| compound | symmetry | case | measured | method | remark | magnetization M [μB/atom] |
|---|---|---|---|---|---|---|
| Br<sub>5</sub>IMg<sub>2</sub>Mn | Cm | AFM stacking of FM (010) layers | - | r²SCAN+rVV10 | - | 0.00 |
| FeK<sub>5</sub>O<sub>4</sub> | Pmmn | - | - | PBE+U | - | 0.50 |
| Al<sub>3</sub>Cu<sub>2</sub>Eu | P6/mmm | - | - | DFT-PBEsol | - | 1.13 |
| C<sub>2</sub>Co<sub>4</sub>IrRuSc<sub>2</sub> | I4/mmm | - | - | SOGGA | - | 0.10 |
| AlIn<sub>2</sub>O<sub>6</sub>Ti | R3 | ε<sub>biax</sub> = -1% in the (0001) plane | - | LAK | - | 0.09 |
| NiAgB2Cl8 | P-3m1 | - | - | DFT-PBEsol | - | 0.08 |
| double perovskite Pb2FeMoO6 | - | - | - | LAK | doubtful | 0.40 |
| I<sub>2</sub>Mn | C2/m | lattice fixed to that of MnAt<sub>2</sub> | - | optB86b-vdW | - | 0.00 |
| CoNiAgCu | Pmm2 | -0.5% uniaxial strain along [001] | - | DFT-r2SCAN | - | 0.64 |
| Cs<sub>2</sub>I<sub>6</sub>Mo | P-3m1 | - | - | DFT-r2SCAN | - | 0.22 |
| Pu2O2Te | P-3m1 | - | - | PBEsol+U+SOC | - | 1.86 |
| RhCo3Ni2Al6 | I4/mmm | - | - | DFT-PBEsol | - | 0.07 |
| Co<sub>2</sub>Cu<sub>3</sub>Pt<sub>2</sub> | R3m | - | - | GAM | - | 0.55 |
| Fe<sub>7</sub>Ni | Pmmm | ε<sub>biax</sub> = -2.25% in the (001) plane | - | DFT (LDA) | - | 2.14 |
| Co<sub>4</sub>Fe<sub>3</sub> | I4/mmm | - | - | DFT-PBEsol | - | 2.12 |
| GaV<sub>3</sub> | P6<sub>3</sub>/mmc | lattice fixed to that of V<sub>3</sub>Sn | - | DFT-r2SCAN | - | 0.54 |
| Cd4CuO5 | R3m | at 8 GPa | - | SOGGA | - | 0.08 |
| MnPt2 | I41/amd | - | - | DFT-r2SCAN | - | 0.00 |
| rhombohedral Cl<sub>3</sub>Cr | - | - | saturation moment per atom = 0.75 μB (rhombohedral low-temperature phase, in a saturating field, 2 K, magnetization) | r²SCAN+rVV10 | - | 0.75 |
| Ti2TaMoCo12 | Fmm2 | at 2.5 GPa | - | DFT-PBEsol | - | 0.44 |
| AlB2-type B<sub>2</sub>Mn | P6/mmm | shear strain of +2.25% between the [1-100] and [0001] directions | unstrained B2Mn (AlB2 type, P6/mmm): saturation moment per atom = 0.0833 μB (bulk magnetic measurements) | DFT-PBEsol | - | 0.00 |
| CoOPSi | Pmc2<sub>1</sub> | - | - | vdW-DF2 | - | 0.34 |
| ordered Fe<sub>5</sub>Al<sub>0.5</sub>Ga<sub>2.5</sub> | Immm | - | - | DFT (LDA) | - | 1.17 |
| Co2PdFe4 | I4mm | - | - | DFT-PBEsol | - | 2.01 |